Computed values

crystal & space group & system & functional & remark & result & experimental value \\
\hline
Ta4Pt3 & P6/mmm & - & PBEsol & - & single-crystal elastic constant C33 518.7 GPa; single-crystal elastic constant C44 105.6 GPa; Voigt-Reuss-Hill Poisson ratio ν$_{VRH}$ 0.259; longitudinal wave velocity of the polycrystalline aggregate 5.025 km s⁻¹; polycrystalline shear wave velocity 2.867 km s⁻¹; Debye characteristic temperature from elastic data 372.5 K & - \\
full-Heusler Co$_{2}$FeAl & - & -3% biaxial strain in the (001) plane, other dimensions held & r2SCAN & - & lowest zone-centre optic mode frequency (negative when imaginary) 280.4 cm^-1 & - \\
TiNbNi & Ima2 & - & r2SCAN & - & dimensionless electron–phonon coupling λ$_{el}$-ph 0.643; 300 K electron mean free path 1.878 nm & - \\
KAg3SnSe4 & P-43m & - & r2SCAN & without LO-TO splitting & top zone-centre optical mode 243 cm^-1 & - \\
Lu2O3 & P-3m1 & at 8 GPa & r2SCAN & - & V/N 12.1 Å³/atom & Lu2O3 (I213) at ambient pressure: volume 13.94 Å³/atom (diffraction) \\
Zr$_{2}$AgIn & Pmmm, #47 & - & GAM & - & theoretical band gap E$_{g}$ 0.00 eV & - \\
ordered Mg$_{0.2}$Cd$_{0.2}$Zn$_{0.6}$Se & R3m, #160 & - & r2SCAN+rVV10 & - & hole conductivity effective mass (directional harmonic mean) 0.422 m₀ & - \\
GaAl$_{5}$PAs$_{5}$ & P3m1, #156 & +1.2% biaxial strain in the (0001) plane & PBEsol & - & V/N 22.8 Å³/atom & - \\
BaTiO$_{3}$ (barium metatitanate) & R-3, #148 & - & r2SCAN & - & V/N 14.4 Å³/atom & BaTiO3 (R3m): volume 12.83 Å³/atom (diffraction) \\
Ru$_{2}$Si$_{3}$ (diruthenium trisilicide) & P-3m1, #164 & - & r2SCAN & - & V/N 14.0 Å³/atom & Ru2Si3 (P-4c2): volume 13.47 Å³/atom (diffraction) \\
CsCl-type RhMn & - & on the lattice of RhGa & SOGGA11 & - & net magnetization 2.04 μB per atom & - \\
D03-ordered triiron aluminide & - & - & PBEsol & - & net magnetization 1.44 μB per atom & saturation moment per atom 1.3 μB \\
TiNbGaAl & Pmmm, #47 & -1% biaxial strain in the (100) plane & HSE06 & without LO-TO splitting & top zone-centre optical mode 336 cm^-1 & - \\
ordered Mg$_{0.75}$Zn$_{0.25}$Au & P4/mmm, #123 & - & PET-MAD-S 1.6 (machine-learned potential) & - & polycrystalline shear modulus in the Voigt-Reuss-Hill approximation 26.46 GPa; isotropic Young's modulus in the Voigt–Reuss–Hill (VRH) scheme 71.53 GPa; single-crystal elastic constant C11 93.31 GPa; single-crystal elastic constant C12 73.11 GPa; single-crystal elastic constant C13 74.34 GPa; single-crystal elastic constant C33 94.57 GPa & - \\
Ir$_{3}$P$_{3}$I$_{5}$Cl & P31m, #157 & - & HISS & - & theoretical band gap E$_{g}$ 1.17 eV & - \\
NbSi & P2$_{1}$3, #198 & - & MACE-MPA-0 (machine-learned potential) & - & total-energy difference E − E_Cmcm 54.84 meV/atom & - \\